crystal & space group & case & method & result & measured \\
\hline
cubic caesium hexafluoroaluminate & - & - & SevenNet-l3i5 (machine-learned potential) & volume 20.9 Å³ per atom & volume = 20.26 Å³/atom (diffraction) \\
ZrTiO4 & P2/c & (001) surface, 7.7 Å film & rigid-ion Morse (force field) & surface energy 1.44 J/m² & - \\